Simulation summary

Crystal & Symmetry & Case & Method & Remark & Result & measured \\
\hline
Pd3Se4 & C2/m, no. 12 & - & optB88-vdW & - & calculated band gap 0.00 eV & - \\
Ti7C2N5 & C2/m & at 4 GPa & r2SCAN meta-GGA & - & longest distance from N to its first shell of neighbours 2.148 Å; change in volume -1.363 % & - \\
HgCu2SiSSe3 & Cm, no. 8 & - & GW (G0W0 from PBEsol) & - & calculated smallest direct gap 0.407 eV & - \\
TiMg8Si3S16 & Pm, no. 6 & - & r2SCAN meta-GGA & - & hole mass (harmonic mean over directions) 0.956 m_e & - \\
thortveitite (scandium pyrosilicate) & - & at 10 GPa & HSE06+BSE & - & binding energy of the lowest direct exciton 1.135 eV; energy of the lowest bright exciton 6.153 eV; refractive index at 589 nm with excitons 1.877 & Sc2Si2O7 (C2/m) at ambient pressure: refractive index 1.754 (at 589 nm, least principal value) \\
AlGaBSb3 & Cm, no. 8 & P1-type order, 57% pairs of dissimilar atoms & DFT (PBEsol) & - & energy relative to the Cm order 25.08 meV/atom & - \\
MnCoGe & I4mm & - & DFT (PBEsol) & - & elastic constant C13 164.3 GPa; elastic constant C33 231.2 GPa; elastic constant C44 92.74 GPa; largest spin moment on one atom 2.136 μB; magnetocrystalline anisotropy (positive for an easy axis) 0.131 meV/atom; magnetocrystalline anisotropy per volume (positive for an easy axis) 1.809 MJ/m³ & MnCoGe (hexagonal Ni2In-type, P63/mmc): ordered moment 2.4 μB (for Mn, NMR) \\
Ru2Sr2CP2 & C2/m, no. 12 & - & revTPSS & doubtful: it includes the strain energy of another functional's geometry & formation energy -0.68 eV/atom & - \\
NbHfF6 & P4/mmm, no. 123 & P4/mmm-type order, 33% pairs of dissimilar atoms & r2SCAN meta-GGA & - & density of states within about 0.4 eV of the Fermi level 0.675 states/eV per atom & - \\
Ga4Sb3N & Pm-3m & - & DFT-LDA & - & calculated band gap 0.00 eV & - \\
Zr3SnN & Cmcm & - & DFT (PBEsol) & without LO-TO splitting & highest zone-center phonon frequency 521 cm-1 & - \\
NiAu5Sb & P4/mmm, no. 123 & constrained to the Au5NiAs lattice & PBEsol+DMFT & - & largest lasting moment of a d shell in the paramagnet 0.394 μB; largest instantaneous moment of a d shell 0.993 μB; mass enhancement of the quasiparticles 1.750 & - \\
Ru5TaSi4 & P4/mmm, no. 123 & - & r2SCAN meta-GGA & - & density of states within about 0.2 eV of the Fermi level 0.345 states/eV per atom & - \\
Zn2CuBa & Cmcm, no. 63 & (100) plane strained biaxially by +2% & r2SCAN meta-GGA & - & longest distance from Ba to its first shell of neighbours 3.232 Å; strain normal to the (100) plane -1.373 % & - \\
NbBi2NaSe6 & C2/m, no. 12 & - & DFT (PBEsol) & - & density 6.025 g/cm³; mean distance to the nearest neighbour 2.639 Å; lattice constant a 15.42 Å; lattice constant b 7.022 Å; lattice constant c 10.70 Å; β of the conventional cell 106.5 ° & - \\
PuO & R-3m, no. 166 & uniaxially strained by +0.8% along [1-100] & HSE06 hybrid DFT & doubtful: the cells may be in different spin or electronic states, so their differences needn't come from the stated change & net magnetic moment 0.01 μB/atom & - \\
Al3In3As4P2 & Cm, no. 8 & at 1.5 GPa & r2SCAN meta-GGA & - & hole mass (harmonic mean over directions) 0.264 m_e & - \\
Cs2CuSbCl6 & Fm-3m & - & GAM & - & elastic constant C11 34.74 GPa; elastic constant C12 11.85 GPa; elastic constant C13 28.92 GPa; elastic constant C33 26.10 GPa; elastic constant C44 12.00 GPa & - \\
PbSi3C2Ge2 & P-4m2 & on the lattice of SnSi3C2Ge2 & HSE06 hybrid DFT & - & calculated band gap 0.00 eV & - \\
Ni2PdCo3 & Amm2, no. 38 & - & DFT (PBEsol) & - & formation energy 0.04 eV/atom & - \\
Ge3SiC4 & P-6m2, no. 187 & uniaxially strained by +1% along [11-20] & HLE16 & - & calculated smallest direct gap 2.125 eV & - \\
NbTaC2 & P-6m2, no. 187 & at 10 GPa & DFT (PBEsol) & - & lowest optical phonon at the zone centre (negative if imaginary) 170.7 cm⁻¹ & - \\
CdRhF6 & P-31c & - & r2SCAN meta-GGA & - & formation energy -2.01 eV/atom & - \\
Sn2NiCu4Ag & Pm, no. 6 & (010) plane strained biaxially by -1% & r2SCAN meta-GGA & - & lattice constant a 5.432 Å; lattice constant b 4.380 Å; lattice constant c 5.476 Å; density 9.445 g/cm³; mean distance to the nearest neighbour 2.595 Å; shortest distance from Ag to its first shell of neighbours 2.611 Å & - \\
ReNaF6 & R-3m, no. 166 & - & DFT (PBEsol) & - & formation energy -2.28 eV/atom & - \\
Li4Co7O16 & P21 & - & r2SCAN+rVV10 & - & largest spin moment on one atom 2.759 μB & - \\
PbRb2I4 & C2/m, no. 12 & - & HSE06 hybrid DFT & - & volume 47.5 Å³/atom & - \\
Co6TaSi5 & Cmmm, no. 65 & at 6 GPa & DFT (PBEsol) & - & volume 10.8 Å³/atom & - \\
Mn2V & I4/mmm, no. 139 & - & DFT-LDA & - & volume 10.8 Å³/atom & - \\
SiH4 & C2/c & at 8 GPa & r2SCAN0 & - & calculated smallest direct gap 7.240 eV; median energy of the optical transitions 10.46 eV & - \\
AgGdOS & P4/nmm, no. 129 & - & DFT (PBEsol) & - & volume 16.7 Å³/atom & - \\
Cr2ThGe2 & I4/mmm, no. 139 & at 5 GPa & DFT (PBEsol) & - & volume 17.1 Å³/atom & - \\